Computed values

According to r²SCAN, double perovskite Sr2AlTaO6 has a lattice constant a of 7.787 Å, a density of 6.741 g/cm³, a mean distance to the nearest neighbour of 2.088 Å and a mean distance from Sr to its 12 nearest neighbours of 2.753 Å. Measurements on it find a = 7.795 Å (polycrystal).
At the MACE-MPA-0+D3(BJ) (machine-learned potential) level, TeAsCl (P6_3mc) shows a formation energy of -0.37 eV/atom.
At the PET-OMAD-S (machine-learned potential) level, SrAgSb (P6_3/mmc) shows a volume of 27.4 Å³/atom. In experiments on it, the volume is 27.93 Å³/atom (diffraction).
At the rVV10 level, V2CAs2 (C2/m) shows a lattice constant a of 5.210 Å, a lattice constant b of 3.018 Å, a lattice constant c of 9.899 Å, a density of 5.717 g/cm³, a mean distance to the nearest neighbour of 2.288 Å and a mean distance from As to its 3 nearest neighbours of 2.646 Å.
According to TM, Cs3TlIn2O6 (C2/m) has a mean electron effective mass of 0.31 m_e.
According to GGA-PBEsol, GaAl2PBi2 (Imm2) has a shear modulus (Hill average) of 27.82 GPa, a Young's modulus (Hill average) of 70.82 GPa, a Poisson's ratio (Hill average) of 0.273, a longitudinal speed of sound in a polycrystal of 3.929 km/s, a transverse speed of sound in a polycrystal of 2.196 km/s and an elastic Debye temperature of 241.2 K.
According to PET-OMat-S (machine-learned potential), Sc5Ni3 (P4/mmm) has a shear modulus (Hill average) of 31.78 GPa, a Young's modulus (Hill average) of 83.31 GPa, an elastic constant C11 of 128.2 GPa, an elastic constant C12 of 50.04 GPa, an elastic constant C13 of 57.27 GPa and an elastic constant C33 of 85.60 GPa.
At the MS1 level, Ba3La (Cmmm) shows a density of states within about 0.2 eV of the Fermi level of 1.463 states/eV per atom.
At the HSE06+D3 level, Al3As3Si3Se2S (P31m) shows a volume of 23.8 Å³/atom.
According to MACE-MPA-0 (machine-learned potential), B5Bi2As2Sb (R3m) (-1% biaxial strain in the (0001) plane) has an energy relative to the unstrained cell of 1.998 meV/atom and a mean in-plane stress, positive in tension of -1.879 GPa.
At the r²SCAN+SOC level, SnTeSe (Pmn2_1) shows a volume of 31.9 Å³/atom.
At the GGA-PBEsol level, SrRuIrSe6 (P312) shows a lowest optical phonon at the zone centre (negative if imaginary) of -58.29 cm⁻¹.
At the r²SCAN+SOC level, Ta3In (Pm-3n) (at 6 GPa) shows a volume of 18.0 Å³/atom.
According to AM05, PbSiGe4 (Cc) (remark: doubtful: it includes the strain energy of another functional's geometry) has a formation energy of 0.13 eV/atom.
At the GGA-PBEsol level, Sc4ZnCd3Sn4 (Imm2) shows a mean distance from Cd to its 3 nearest neighbours of 2.774 Å.
According to GGA-PBEsol, Na5CuSb2 (R-3m) (remark: doubtful) has a static dielectric constant of 21.0.
At the GGA-PBEsol level, Cu2GeS2Se (Imm2) shows a density of states within about 0.2 eV of the Fermi level of 0.061 states/eV per atom.
At the GGA-PBEsol level, Ba3HfTi2P6 (C2/m) shows a density of states within about 0.4 eV of the Fermi level of 0.304 states/eV per atom, a shear modulus (Hill average) of 40.95 GPa, a Young's modulus (Hill average) of 104.2 GPa, a highest zone-centre vibration of the computed cell of 320.5 cm⁻¹, an energy of mixing from BaTiP2 and BaHfP2 in the R-3m structure of 8.035 meV/atom and a Poisson's ratio (Hill average) of 0.272.
At the HSE level, CaTeO4 (P2/c) shows a bulk modulus of 109 GPa.
According to PBEsol+DMFT, V2Pt3Pd (Pmm2) has a largest lasting moment of a d shell in the paramagnet of 0.385 μB, a largest instantaneous moment of a d shell of 1.958 μB and a mass enhancement of the quasiparticles of 1.302.
At the MN12-SX level, Ca3Al2O6 (I4/mmm) (at 6 GPa) shows a theoretical smallest direct gap of 4.304 eV.
According to r²SCAN, ZrNb3Ti4Ge4 (Amm2) has a density of states within about 0.4 eV of the Fermi level of 0.640 states/eV per atom, a highest zone-centre vibration of the computed cell of 366.0 cm⁻¹ and an energy of mixing from NbTiGe and ZrTiGe in the I4/mmm structure of -2.414 meV/atom.
According to GGA-PBEsol, In3Al2P2As3 (R3m) has a bulk modulus of 66 GPa.
According to GGA-PBEsol, LiCuSc2S4 (I-42m) has a static dielectric constant of 9.5.
According to r²SCAN, TaMoCuPt (Pmmm) has an electron-phonon coupling constant λ of 0.695 and an electrons' mean free path at 300 K of 3.949 nm.
At the r²SCAN level, Ba2InSi3 (Cm) shows a density of states within about 0.2 eV of the Fermi level of 0.293 states/eV per atom.
At the GGA-PBEsol level, TaAg2In (P2/m) shows a volume of 18.0 Å³/atom.
According to HSE, cristobalite-type GeO2 (P4_12_12) has a theoretical smallest direct gap of 5.466 eV. Experiment gives GeO2 (rutile, P42/mnm) a band gap of 4.68 eV.
At the GGA-PBEsol level, Sr4Te3 (R-3m) (-1% uniaxial strain along [11-20]) (remark: without LO-TO splitting) shows a highest zone-center phonon frequency of 150 cm-1.
According to PET-OMat-S (machine-learned potential), AuCuGaAl (Cmme) has a bulk modulus of 85 GPa.
According to r²SCAN, Hf2WNi (P4/mmm) has a lowest optical phonon at the zone centre (negative if imaginary) of 89.00 cm⁻¹.
According to HSE, LiO (P4_2/mnm) (-3% biaxial strain in the (001) plane, other dimensions held) has a theoretical smallest direct gap of 5.999 eV. In the lab, unstrained LiO (P63/mmc) shows an optical gap of 3.0 eV (powder, 295 K, UV/Vis diffuse reflectance).